## Cu2GeSe3 [Cm]
MACE-MPA-0 (machine-learned potential) results
heat of formation: -0.21 eV per atom
expt.: Cu2GeSe3 (Cc): formation enthalpy = -173.9 kJ/mol (powder, 298 K, EMF with a solid Cu+ electrolyte)

## Cs₅CoSeO₂ [No. 123]
MS-PBEl results
heat of formation: -1.02 eV per atom

## SrRuCuZn [No. 160]
PET-OMat-S (machine-learned potential) results
heat of formation: 0.06 eV per atom

## Cs₂MgSi [No. 63]
PBEsol results
heat of formation: 0.04 eV per atom

## TiCoCu [No. 63]
PBEsol results
heat of formation: -0.28 eV per atom

## Zr3SiP [Cmcm]
PBEsol results
heat of formation: -1.02 eV per atom

## ordered HgS₀.₈Te₀.₂ [No. 82]
PBEsol results
heat of formation: -0.16 eV per atom

## ScAgZnAl [F-43m]
PBEsol results
heat of formation: -0.36 eV per atom

## VPSe [No. 71]
r2SCAN results
remark: doubtful: it includes the strain energy of another functional's geometry
heat of formation: -0.61 eV per atom

## Pb₂GeHgTe₄ [No. 65]
LAK results
remark: doubtful: it includes the strain energy of another functional's geometry
heat of formation: -0.10 eV per atom

## Fe₃B [No. 121]
PET-OMat-S (machine-learned potential) results
heat of formation: -0.20 eV per atom

## CuCd2GaTe4 [I-42m]
LDA results
heat of formation: -0.27 eV per atom